MgMn2O4 (Cm) by r²SCAN+U shifted to the HSE06 gap -> calculated onset above band gap 0.29 eV, onset of direct absorption at 10 per μm 3.09 eV, direct absorption at 589 nm 0.00 per μm, efficiency of an ideal solar cell 0.5 μm thick by direct absorption 12.6 %
monoclinic Nb2WSe2S4 (Cm) by r²SCAN+rVV10 -> states at Fermi level with spin-orbit coupling 0.59 per eV per atom
cubic NaRa2PuO6 (Fm-3m) by r²SCAN+U -> formation energy -2.73 eV/atom
MgAgAu4Zn2 (R-3m) by r2SCAN -> field gradient Vzz (Zn) 0.28 ×10²¹ V/m², field gradient's asymmetry (Zn) 0.00, quadrupole coupling size (Zn) 0.812 MHz, highest NQR line (Zn) 0.244 MHz
Ba2RhIrIn4 (Amm2) by r2SCAN -> colour CIELAB (L*) 76, colour CIELAB (a*) 4, colour CIELAB (b*) 5, colour CIELAB (C*) 6
tetragonal LaZrRh2 (P4/mmm) by r2SCAN -> plasma frequency 4.34 eV, rms Fermi velocity 4.51 ×10⁵ m/s, resistivity times mean free path 12.6 ×10⁻¹⁶ Ω m², lowest plasma frequency 4.33 eV, highest plasma frequency 4.35 eV, resistivity times mean free path along best axis 12.5 ×10⁻¹⁶ Ω m²
tetragonal La2Rh3PdSi4 (P-4m2) by r2SCAN -> nearest neighbours (Rh–Si) 2.44 Å, nearest neighbours (Pd–Si) 2.48 Å, nearest neighbours (La–Si) 3.20 Å
orthorhombic MoCrCo (Imma) by r2SCAN -> nearest neighbours (Cr–Cr) 2.31 Å, nearest neighbours (Cr–Co) 2.37 Å, nearest neighbours (Mo–Co) 2.74 Å
monoclinic Pd3Bi2Sb2 (C2/m) by r2SCAN -> width of hyperbolic range 0.00 eV, mean interband ε2 from 800 to 2500 nm 54
orthorhombic CaIrO3 (Cmcm) by r2SCAN -> bulk over shear modulus 2.18, longitudinal sound speed 5.93 km/s, transverse sound speed 3.16 km/s, mean sound speed 3.53 km/s, Debye temperature 469 K, minimum lattice thermal conductivity 1.4 W/(m K); vs observed: Debye temperature 433 K (polycrystal, calorimetric, Cp/T against T^2 below 14 K)
monoclinic Ca2AgTaO6 (P21/m) by r2SCAN -> mean Bader basin volume (Ag) 15.1 Å³, mean Bader basin volume (Ca) 11.9 Å³, mean Bader basin volume (Ta) 8.9 Å³, mean Bader basin volume (O) 13.5 Å³
YRhBi2 (P4/nmm) by r²SCAN+rVV10 -> states at the Fermi level 0.50 per eV per atom
LaCeH4 (P4/mmm) by r2SCAN -> field gradient Vzz (La) -1.17 ×10²¹ V/m², field gradient's asymmetry (La) 0.08, quadrupole coupling size (La) 5.81 MHz, highest NQR line (La) 1.24 MHz, field gradient Vzz (H) 0.03 ×10²¹ V/m²
cubic Sc2CuIn (Fm-3m) by r2SCAN -> wavelength (dip in reflectance) 410 nm, reflectance (dip in reflectance) 37 %
orthorhombic B2O3 (P212121) by r2SCAN -> nearest neighbours (B–O) 1.36 Å
trigonal BaAcNpO6 (P-31c) by HSE06 -> calculated band gap 3.10 eV
triclinic Ca2MgCr2O8·2H2O (P-1) by r²SCAN+U shifted to the HSE06 gap -> calculated onset above band gap 0.06 eV, onset of direct absorption at 10 per μm 4.74 eV, direct absorption at 589 nm 0.00 per μm, efficiency of an ideal solar cell 0.5 μm thick by direct absorption 8.6 %
tetragonal CaPd6Sb (P4/mmm) by r2SCAN -> elastic constant (C11) 168 GPa, elastic constant (C12) 106 GPa, elastic constant (C13) 113 GPa, elastic constant (C33) 169 GPa, elastic constant (C44) 64.9 GPa, elastic constant (C66) 49.9 GPa
monoclinic Au6ZnGe2 (C2/m) by r2SCAN -> states at the Fermi level 0.33 per eV per atom
orthorhombic Ta3Nb2Ir (Cmmm) by r2SCAN -> resistivity times mean free path along worst axis 14.9 ×10⁻¹⁶ Ω m²
monoclinic Na3LiNp2Se6 (C2/m), Np-237 Mossbauer data by r²SCAN+rVV10 -> isomer shift against NpAl2 (Np) 0.00 mm/s
monoclinic NiSeO4 (C2/c) by r²SCAN+U -> elastic constant (C11) 84.5 GPa, elastic constant (C12) 14.3 GPa, elastic constant (C13) 12.0 GPa, elastic constant (C22) 41.9 GPa, elastic constant (C23) 18.1 GPa, elastic constant (C33) 27.9 GPa
tetragonal Ag2Zn2Ga (P4/mbm) by r2SCAN -> volume 17.0 Å³/atom
orthorhombic TaRhIrPt (Pmmm) by r2SCAN -> interband ε2 (0.5 eV) 8.6, interband ε2 (0.75 eV) 23, interband ε2 (1 eV) 40, interband ε2 (1.25 eV) 34, interband ε2 (1.5 eV) 24, interband ε2 (2 eV) 31